DFT results

compound & theory & cell volume per atom [Å^3/atom] & measured \\
\hline
L21 ScCu$_{2}$In & CHGNet 0.3.0 (machine-learned potential) & 16.3 & volume = 16.09 Å³/atom (diffraction) \\